Benchmark for GdAl3B4O12 (R32)

Lattice constant c
- calculated, PBE+U: 7.342 Å
- lab: 7.257 Å
- lab: 7.257 Å (diffraction)

Lattice constant a
- calculated, PBE+U: 9.385 Å
- lab: 9.301 Å (diffraction)

Volume
- calculated, DFT-PBE: 9.33 Å³/atom
- calculated, PBE+U: 9.33 Å³/atom
- calculated, DFT-r2SCAN: 9.07 Å³/atom
- lab: 9.06 Å³/atom (diffraction)

Band gap
- calculated, DFT-PBE: 2.86 eV
- calculated, DFT-HSE06: 7.22 eV
- calculated, DFT-r2SCAN: 4.47 eV
- lab: 7.08 eV (optical gap, UV transmission cut-off edge)

Highest zone-center phonon (calculated without LO-TO splitting)
- calculated, DFT-r2SCAN: 1354 cm⁻¹
- lab: 1352 cm⁻¹ (powder, IR absorption in KBr)